Relaxed structures from a DFT study of Au on Bi's site in Bi2Te3 (R-3m)

They can include metastable forms and reference structures, such as a clean host or a free molecule. Learned potentials proposed many of the starting structures, and made any amorphous part.

A periodic cell (AuBi19Te30), relaxed in HSE06:
50
Lattice="-10.9873 3.8061 0 -2.1975 6.3435 -10.4599 -2.1975 -8.8809 -10.4599" pbc="T T T"
Bi -13.185 -0.027 -18.849
Bi -8.813 0.046 -18.747
Te -11.027 -1.348 -17.13
Te -6.586 -1.304 -17.121
Te -13.25 2.496 -17.145
Te -8.882 2.428 -17.046
Te -10.963 1.296 -14.264
Te -13.152 -2.509 -14.199
Te -8.743 -2.501 -14.238
Te -4.352 -2.493 -14.223
Te -6.587 1.346 -14.249
Te -13.179 5.15 -14.184
Bi -8.837 0.066 -12.624
Bi -10.963 -3.789 -12.48
Bi -6.569 -3.775 -12.506
Bi -13.133 0.018 -12.49
Bi -4.389 0.027 -12.497
Bi -11 3.852 -12.476
Bi -6.623 3.872 -12.491
Bi -13.168 7.646 -12.463
Te -13.089 2.622 -10.575
Te -10.944 -1.276 -10.465
Te -8.769 2.537 -10.482
Te -10.962 6.346 -10.466
Te -6.576 6.357 -10.454
Te -2.198 -8.863 -10.442
Te -8.778 -5.077 -10.432
Te -4.415 2.542 -10.448
Te -4.408 -4.789 -10.252
Te -6.346 -1.427 -10.238
Au -4.448 -2.559 -8.637
Bi -2.216 -6.356 -8.451
Bi -2.209 1.212 -8.466
Bi -11.03 1.282 -8.481
Bi -6.645 1.22 -8.415
Bi -4.403 5.048 -8.377
Bi -8.77 5.05 -8.393
Bi -8.761 -2.616 -8.31
Te -2.533 -3.633 -7.039
Te -4.429 -0.379 -6.982
Te -8.866 -0.045 -6.679
Te -6.6 3.731 -6.659
Te -2.227 3.71 -6.695
Te -11.014 3.761 -6.718
Te -6.539 -1.174 -3.793
Te -4.337 2.587 -3.774
Te -2.155 -1.205 -3.743
Te -8.763 2.578 -3.747
Bi -2.184 1.247 -2.074
Bi -6.561 1.287 -2.045

A periodic cell (AuBi19Te30, charge -1, net moment 1 μB), relaxed in HSE06:
50
Lattice="-10.9873 3.8061 0 -2.1975 6.3435 -10.4599 -2.1975 -8.8809 -10.4599" pbc="T T T"
Bi -8.741 0.034 -18.958
Bi -13.176 -0.018 -18.915
Te -13.2 2.524 -17.262
Te -10.984 -1.281 -17.211
Te -6.597 -1.281 -17.212
Te -13.172 -2.474 -14.281
Te -8.761 -2.477 -14.284
Te -4.367 -2.469 -14.296
Te -6.549 1.32 -14.283
Te -10.981 1.315 -14.216
Te -13.118 5.102 -14.21
Te -8.792 5.138 -14.225
Bi -10.982 -3.767 -12.577
Bi -13.15 0.038 -12.575
Bi -6.576 3.856 -12.577
Bi -13.215 7.633 -12.564
Bi -6.561 -3.751 -12.545
Bi -8.706 0.007 -12.517
Bi -4.37 0.01 -12.54
Bi -11.047 3.774 -12.418
Te -6.572 -1.261 -10.553
Te -8.784 -5.049 -10.516
Te -4.415 -5.012 -10.506
Te -10.996 -1.242 -10.539
Te -2.207 -1.25 -10.495
Te -8.746 2.54 -10.476
Te -4.39 2.544 -10.493
Te -10.987 6.35 -10.482
Te -6.601 6.351 -10.505
Bi -2.187 -6.338 -8.499
Bi -8.743 -2.545 -8.516
Bi -10.997 1.249 -8.473
Bi -4.38 5.059 -8.452
Bi -6.57 1.22 -8.403
Bi -2.245 1.18 -8.424
Bi -8.807 5.066 -8.441
Au -4.329 -2.672 -7.131
Te -2.054 -3.914 -6.682
Te -6.701 -3.839 -6.744
Te -8.799 -0.047 -6.743
Te -11.013 3.743 -6.717
Te -6.601 3.762 -6.731
Te -2.207 3.768 -6.743
Te -4.43 -0.025 -6.606
Te -2.182 -1.187 -3.796
Te -8.786 2.584 -3.822
Te -4.364 2.576 -3.83
Bi -6.6 1.281 -2.1
Bi -2.19 1.427 -2
Te -10.985 3.821 -0.056

A periodic cell (AuBi19Te30, charge -2), relaxed in HSE06:
50
Lattice="-10.9873 3.8061 0 -2.1975 6.3435 -10.4599 -2.1975 -8.8809 -10.4599" pbc="T T T"
Bi -13.182 -0.013 -18.927
Bi -8.765 0.034 -18.937
Te -13.203 2.515 -17.255
Te -11.002 -1.302 -17.218
Te -6.61 -1.29 -17.208
Te -8.881 2.436 -17.2
Te -13.17 -2.476 -14.268
Te -8.756 -2.473 -14.268
Te -4.366 -2.474 -14.271
Te -6.545 1.309 -14.277
Te -10.992 1.303 -14.206
Te -13.124 5.106 -14.215
Bi -10.978 -3.771 -12.569
Bi -6.582 3.86 -12.577
Bi -13.209 7.65 -12.57
Bi -6.559 -3.762 -12.52
Bi -13.156 0.034 -12.545
Bi -8.705 0.006 -12.498
Bi -4.372 0.014 -12.525
Bi -11.037 3.774 -12.43
Te -8.787 -5.054 -10.519
Te -4.419 -5.018 -10.497
Te -10.984 -1.258 -10.533
Te -6.579 -1.246 -10.538
Te -8.762 2.544 -10.488
Te -4.381 2.544 -10.5
Te -13.17 2.562 -10.505
Te -6.596 6.332 -10.523
Te -10.972 6.362 -10.503
Bi -2.196 -6.314 -8.468
Bi -8.72 -2.567 -8.479
Bi -8.805 5.053 -8.464
Bi -4.389 5.067 -8.465
Bi -11.015 1.227 -8.446
Bi -6.553 1.212 -8.422
Bi -2.24 1.196 -8.444
Au -4.375 -2.591 -7.137
Te -2.207 3.78 -6.758
Te -2.103 -3.923 -6.693
Te -8.784 -0.057 -6.737
Te -4.397 0.037 -6.662
Te -11.013 3.743 -6.726
Te -6.603 3.771 -6.744
Te -6.575 -1.209 -3.788
Te -2.183 -1.189 -3.81
Te -8.77 2.585 -3.829
Te -4.359 2.614 -3.796
Bi -6.592 1.269 -2.108
Bi -2.195 1.42 -2.003
Te -10.981 3.809 -0.066

A periodic cell (AuBi19Te30, charge +2), relaxed in DD-RSH-CAM:
50
Lattice="-10.9873 3.8061 0 -2.1975 6.3435 -10.4599 -2.1975 -8.8809 -10.4599" pbc="T T T"
Bi -8.759 -0.027 -18.977
Bi -13.135 0.071 -18.831
Te -6.608 -1.276 -17.172
Te -13.247 2.571 -17.161
Te -10.944 -1.237 -17.138
Te -13.148 -2.524 -14.325
Te -8.734 -2.476 -14.256
Te -4.365 -2.486 -14.276
Te -10.983 1.299 -14.202
Te -6.569 1.276 -14.247
Te -8.859 5.001 -14.156
Te -13.114 5.077 -14.181
Bi -13.22 -0.073 -12.57
Bi -8.852 0.047 -12.593
Bi -10.968 -3.805 -12.548
Bi -4.355 0.026 -12.497
Bi -6.536 3.746 -12.487
Bi -10.977 3.809 -12.455
Bi -13.216 7.597 -12.501
Bi -6.539 -3.592 -12.401
Te -4.425 -5.278 -10.699
Te -8.771 -5.064 -10.515
Te -10.98 -1.271 -10.501
Te -6.594 6.314 -10.452
Te -8.725 2.495 -10.352
Te -4.414 2.48 -10.41
Te -11.035 6.315 -10.384
Te -6.366 -1.43 -10.332
Te -2.441 -1.381 -10.223
Au -4.402 -2.571 -8.75
Bi -2.247 -6.322 -8.533
Bi -8.793 -2.523 -8.419
Bi -11.03 1.293 -8.416
Bi -8.81 5.094 -8.389
Bi -4.378 5.107 -8.401
Bi -2.172 1.338 -8.229
Bi -6.617 1.394 -8.169
Te -6.247 -3.614 -7.064
Te -2.592 -3.629 -7.025
Te -8.868 -0.063 -6.621
Te -10.978 3.739 -6.608
Te -6.636 3.852 -6.579
Te -2.157 3.869 -6.635
Te -4.4 0.36 -6.08
Te -4.416 2.277 -4.077
Te -2.153 -1.42 -3.871
Te -8.801 2.531 -3.79
Bi -2.142 1.165 -2.138
Bi -6.661 1.2 -2.044
Te -0.012 0.009 -0.021

A periodic cell (AuBi19Te30, charge +1, net moment 1 μB), relaxed in DD-RSH-CAM:
50
Lattice="-10.9873 3.8061 0 -2.1975 6.3435 -10.4599 -2.1975 -8.8809 -10.4599" pbc="T T T"
Bi -8.759 0.022 -18.946
Bi -13.142 0.067 -18.838
Te -6.606 -1.274 -17.171
Te -13.232 2.559 -17.156
Te -10.958 -1.245 -17.144
Te -13.149 -2.506 -14.312
Te -8.739 -2.473 -14.257
Te -4.368 -2.483 -14.276
Te -6.57 1.288 -14.255
Te -10.954 1.303 -14.196
Te -13.12 5.076 -14.181
Te -8.884 4.994 -14.139
Bi -10.967 -3.795 -12.553
Bi -8.804 0.038 -12.56
Bi -13.195 -0.039 -12.55
Bi -4.364 0.027 -12.507
Bi -6.562 3.769 -12.483
Bi -13.22 7.603 -12.499
Bi -6.542 -3.583 -12.387
Bi -11.051 3.766 -12.394
Te -4.416 -5.239 -10.67
Te -8.775 -5.057 -10.507
Te -10.987 -1.268 -10.508
Te -6.592 6.324 -10.47
Te -6.398 -1.413 -10.369
Te -8.723 2.497 -10.367
Te -4.413 2.486 -10.414
Te -11.025 6.321 -10.401
Te -2.386 -1.356 -10.282
Au -4.392 -2.591 -8.682
Bi -2.228 -6.291 -8.496
Bi -8.777 -2.541 -8.422
Bi -11.037 1.279 -8.411
Bi -8.808 5.1 -8.401
Bi -4.379 5.116 -8.425
Bi -2.178 1.311 -8.273
Bi -6.624 1.378 -8.192
Te -6.339 -3.667 -6.991
Te -2.493 -3.679 -6.966
Te -2.169 3.846 -6.665
Te -8.856 -0.065 -6.63
Te -10.978 3.743 -6.622
Te -6.635 3.84 -6.602
Te -4.406 0.322 -6.109
Te -4.404 2.259 -4.119
Te -2.157 -1.396 -3.857
Te -8.809 2.534 -3.8
Bi -6.659 1.183 -2.075
Bi -2.146 1.186 -2.131
Te -0.016 0.011 -0.032

A periodic cell (AuBi19Te30), relaxed in DD-RSH-CAM:
50
Lattice="-10.9873 3.8061 0 -2.1975 6.3435 -10.4599 -2.1975 -8.8809 -10.4599" pbc="T T T"
Bi -13.187 -0.028 -18.839
Bi -8.809 0.044 -18.74
Te -11.026 -1.351 -17.103
Te -6.588 -1.309 -17.09
Te -13.253 2.494 -17.122
Te -8.876 2.428 -17.02
Te -8.74 -2.498 -14.268
Te -4.351 -2.491 -14.254
Te -10.961 1.299 -14.291
Te -6.586 1.354 -14.286
Te -13.148 -2.508 -14.229
Te -13.178 5.15 -14.208
Bi -8.831 0.066 -12.635
Bi -10.961 -3.79 -12.491
Bi -6.567 -3.776 -12.516
Bi -13.132 0.016 -12.502
Bi -4.393 0.026 -12.507
Bi -10.995 3.852 -12.487
Bi -6.62 3.87 -12.501
Bi -13.167 7.646 -12.474
Te -13.092 2.621 -10.575
Te -10.939 -1.276 -10.464
Te -8.769 2.537 -10.481
Te -10.964 6.347 -10.463
Te -6.575 6.361 -10.453
Te -2.199 -8.863 -10.442
Te -8.777 -5.077 -10.431
Te -4.415 2.543 -10.448
Te -4.409 -4.806 -10.262
Te -6.356 -1.422 -10.244
Au -4.449 -2.56 -8.631
Bi -2.215 1.212 -8.451
Bi -11.031 1.281 -8.467
Bi -2.219 -6.353 -8.442
Bi -6.645 1.22 -8.404
Bi -4.405 5.047 -8.366
Bi -8.77 5.05 -8.383
Bi -8.76 -2.611 -8.302
Te -2.532 -3.636 -7.007
Te -4.436 -0.377 -6.945
Te -2.229 3.707 -6.666
Te -11.016 3.759 -6.687
Te -8.867 -0.049 -6.647
Te -6.602 3.726 -6.627
Te -6.543 -1.17 -3.818
Te -2.155 -1.205 -3.769
Te -8.761 2.582 -3.777
Te -4.336 2.587 -3.806
Bi -6.561 1.291 -2.054
Bi -2.181 1.255 -2.08

A periodic cell (AuBi19Te30, charge -1, net moment 1 μB), relaxed in DD-RSH-CAM:
50
Lattice="-10.9873 3.8061 0 -2.1975 6.3435 -10.4599 -2.1975 -8.8809 -10.4599" pbc="T T T"
Bi -13.175 -0.019 -18.904
Bi -8.744 0.031 -18.947
Te -10.985 -1.286 -17.181
Te -6.597 -1.285 -17.183
Te -13.199 2.52 -17.236
Te -13.171 -2.475 -14.313
Te -8.759 -2.473 -14.312
Te -4.367 -2.467 -14.326
Te -6.546 1.323 -14.313
Te -10.976 1.316 -14.249
Te -13.108 5.104 -14.232
Bi -10.982 -3.767 -12.588
Bi -6.562 -3.755 -12.557
Bi -13.148 0.037 -12.59
Bi -4.368 0.01 -12.552
Bi -6.578 3.854 -12.586
Bi -13.213 7.632 -12.574
Bi -8.707 0.011 -12.528
Bi -11.04 3.771 -12.427
Te -6.568 -1.262 -10.553
Te -8.785 -5.049 -10.517
Te -4.411 -4.998 -10.5
Te -2.212 -1.253 -10.494
Te -10.993 -1.243 -10.539
Te -8.747 2.538 -10.471
Te -4.39 2.542 -10.494
Te -10.99 6.348 -10.483
Te -6.601 6.348 -10.508
Bi -2.186 -6.341 -8.489
Bi -8.734 -2.547 -8.502
Bi -11.006 1.244 -8.456
Bi -6.57 1.224 -8.392
Bi -2.248 1.183 -8.41
Bi -8.808 5.068 -8.43
Bi -4.382 5.059 -8.441
Au -4.331 -2.655 -7.13
Te -6.703 -3.863 -6.719
Te -2.062 -3.934 -6.658
Te -8.799 -0.05 -6.713
Te -11.013 3.741 -6.687
Te -6.604 3.763 -6.7
Te -2.207 3.769 -6.715
Te -4.432 -0.003 -6.584
Te -8.785 2.587 -3.852
Te -4.364 2.577 -3.858
Te -6.598 -1.204 -3.791
Te -2.183 -1.177 -3.824
Bi -6.6 1.282 -2.108
Bi -2.19 1.43 -2.009
Te -10.985 3.82 -0.057

A periodic cell (AuBi19Te30, charge -2), relaxed in DD-RSH-CAM:
50
Lattice="-10.9873 3.8061 0 -2.1975 6.3435 -10.4599 -2.1975 -8.8809 -10.4599" pbc="T T T"
Bi -13.183 -0.013 -18.916
Bi -8.766 0.03 -18.929
Te -11.002 -1.306 -17.189
Te -6.612 -1.294 -17.179
Te -8.892 2.424 -17.175
Te -13.206 2.511 -17.23
Te -13.168 -2.476 -14.297
Te -8.751 -2.468 -14.296
Te -4.364 -2.472 -14.301
Te -6.543 1.312 -14.304
Te -10.99 1.306 -14.234
Te -13.116 5.108 -14.237
Bi -10.975 -3.771 -12.58
Bi -13.155 0.032 -12.557
Bi -6.581 3.858 -12.586
Bi -13.206 7.65 -12.581
Bi -6.559 -3.764 -12.532
Bi -8.708 0.008 -12.51
Bi -4.37 0.013 -12.535
Bi -11.031 3.774 -12.438
Te -8.787 -5.053 -10.518
Te -4.417 -5.005 -10.493
Te -10.982 -1.259 -10.532
Te -6.575 -1.249 -10.538
Te -8.761 2.543 -10.484
Te -4.382 2.543 -10.5
Te -13.174 2.558 -10.502
Te -6.596 6.333 -10.522
Te -10.974 6.362 -10.501
Bi -2.198 -6.318 -8.461
Bi -8.722 -2.566 -8.47
Bi -8.807 5.054 -8.453
Bi -4.391 5.067 -8.454
Bi -11.015 1.228 -8.436
Bi -6.556 1.214 -8.412
Bi -2.24 1.199 -8.433
Au -4.377 -2.591 -7.14
Te -2.098 -3.934 -6.667
Te -8.786 -0.061 -6.708
Te -11.015 3.74 -6.697
Te -6.607 3.768 -6.714
Te -2.209 3.778 -6.729
Te -4.4 0.043 -6.635
Te -8.768 2.589 -3.859
Te -6.577 -1.204 -3.812
Te -2.183 -1.181 -3.837
Te -4.357 2.614 -3.827
Bi -6.59 1.272 -2.117
Bi -2.193 1.421 -2.013
Te -10.981 3.81 -0.066
